{"compound": "Ga2ZnNa6", "space_group": "C2/m, No. 12", "method": "GGA-PBEsol", "atomic volume [Å³ per atom]": 26}
{"compound": "ZnSnSe2", "space_group": "R3m, No. 160", "method": "PBE+D3(BJ)", "atomic volume [Å³ per atom]": 27}
{"compound": "cubic perovskite ZrPbO3", "expt.": "ZrPbO3 (Pbam): volume 14.25 Å³/atom (300 K, diffraction)", "method": "GGA-PBEsol", "atomic volume [Å³ per atom]": 14}
{"compound": "CuAu-ordered AlGaN2", "space_group": "P-4m2", "method": "rev-vdW-DF2", "atomic volume [Å³ per atom]": 11}
{"compound": "alpha-cristobalite-like CO2", "expt.": "CO2 (Pa-3): volume 14.82 Å³/atom (150 K, diffraction)", "method": "r²SCAN", "atomic volume [Å³ per atom]": 7}
{"compound": "pseudobrookite Ti2MgO5", "expt.": "volume 11.37 Å³/atom (diffraction)", "method": "GGA-PBE", "atomic volume [Å³ per atom]": 12}
{"compound": "diamond cubic Si", "space_group": "Fd-3m, No. 227", "expt.": "volume 20.02 Å³/atom (diffraction)", "method": "PET-OMAD-S (machine-learned potential)", "atomic volume [Å³ per atom]": 20}
{"compound": "Th3Rh3Al2Ga", "space_group": "Amm2", "method": "GGA-PBEsol", "atomic volume [Å³ per atom]": 20}
{"compound": "AlGaP2", "space_group": "P3m1, No. 156", "method": "PET-OMat-S (machine-learned potential)", "atomic volume [Å³ per atom]": 21}
{"compound": "Al3Ga2As3Sb2", "space_group": "Cm, No. 8", "method": "PET-OMAD-S (machine-learned potential)", "atomic volume [Å³ per atom]": 25}
{"compound": "SnSi4C5", "space_group": "I-4m2", "method": "r²SCAN", "atomic volume [Å³ per atom]": 11}
{"compound": "ZnSiN2", "space_group": "P3m1, No. 156", "method": "SevenNet-l3i5 (machine-learned potential)", "atomic volume [Å³ per atom]": 11}